InI (Cmcm) (start: r²SCAN) was studied in GW (G₀W₀@r2SCAN), where its theoretical VBM–CBM gap equals 1.92 eV.
rhombohedral SnGe (R-3m, rhombohedral) was studied in r²SCAN, where its theoretical VBM–CBM gap equals 0.00 eV.
In the lab, BiOF (P4/nmm) shows a band gap of 3.64 eV (optical gap). tetragonal BiOF (P42/m, tetragonal) was studied in DD-RSH-CAM with spin-orbit coupling, where its theoretical VBM–CBM gap equals 5.06 eV.
Within r2SCAN+U+rVV10, GeW2O7 (P2/c) is found to have a theoretical VBM–CBM gap of 0.50 eV.
Within r²SCAN, orthorhombic Ba2CuInS4 (Pna21, orthorhombic) is found to have a theoretical VBM–CBM gap of 1.74 eV.
Within HSE, orthorhombic K2AgSb (Cmcm, orthorhombic) is found to have a theoretical VBM–CBM gap of 1.69 eV.
Within r2SCAN+U+rVV10, orthorhombic CrRuSbO7 (C2221, orthorhombic) is found to have a theoretical VBM–CBM gap of 0.00 eV.
Within HSE, orthorhombic FeVO3 (Pna21, orthorhombic) is found to have a theoretical VBM–CBM gap of 1.91 eV.
CaTiP2O6 (P21) was studied in r2SCAN+U, where its theoretical VBM–CBM gap equals 1.26 eV.
Within r2SCAN+U, rhombohedral Ba4Ni2ScRuO12 (R3m, rhombohedral) is found to have a theoretical VBM–CBM gap of 1.33 eV.
Within HSE, orthorhombic K2CoO3 (Cmce, orthorhombic) is found to have a theoretical VBM–CBM gap of 3.15 eV.
Within r²SCAN, monoclinic Sr2CaH6 (P21/c, monoclinic) is found to have a theoretical VBM–CBM gap of 3.52 eV.
Within r2SCAN+U, NiFe2SiO6 (P-3) is found to have a theoretical VBM–CBM gap of 1.90 eV.
Within HSE, rhombohedral Na8MgIn6TiS16 (R-3m, rhombohedral) is found to have a theoretical VBM–CBM gap of 1.10 eV.
rhombohedral Th5CdAs4 (R3m, rhombohedral) was studied in HSE, where its theoretical VBM–CBM gap equals 0.00 eV.
Within r²SCAN, rhombohedral ZrB6 (R-3m, rhombohedral) (spin-paired calculation) is found to have a theoretical VBM–CBM gap of 0.00 eV.
K5TbCu8F32 (P422) was studied in DD-r2SCANH (remark: 4f levels left out), where its theoretical VBM–CBM gap equals 7.43 eV.
When CoSn3 (phase not stated) is measured, the band gap is 0 eV (metallic, no gap). CoSn3 (I41/acd) was studied in r²SCAN, where its theoretical VBM–CBM gap equals 0.00 eV.
When CuAlS2 (I-42d) is measured, the band gap is 3.5 eV (chalcopyrite, 298 K). chalcopyrite CuAlS2 (I-42d, tetragonal) was studied in r²SCAN, where its theoretical VBM–CBM gap equals 2.28 eV.
Experiment gives SbF3 (Ama2) an optical gap of 4.3 eV (UV-vis-NIR absorption edge). SbF3 (Ama2) was studied in HSE, where its theoretical VBM–CBM gap equals 5.80 eV.
Within HSE, tetragonal BaAg2O2 (I41/amd, tetragonal) is found to have a theoretical VBM–CBM gap of 3.06 eV.
When AlPO4 (phase not stated) is measured, the optical gap is 8.1 eV. berlinite (AlPO4) was studied in DD-RSH-CAM, where its theoretical VBM–CBM gap equals 10.93 eV.
Within r2SCAN+U+rVV10, monoclinic CrSn2O6 (P21/c, monoclinic) is found to have a theoretical VBM–CBM gap of 0.52 eV.
Within r²SCAN, Ge2Si (Imma) is found to have a theoretical VBM–CBM gap of 0.67 eV.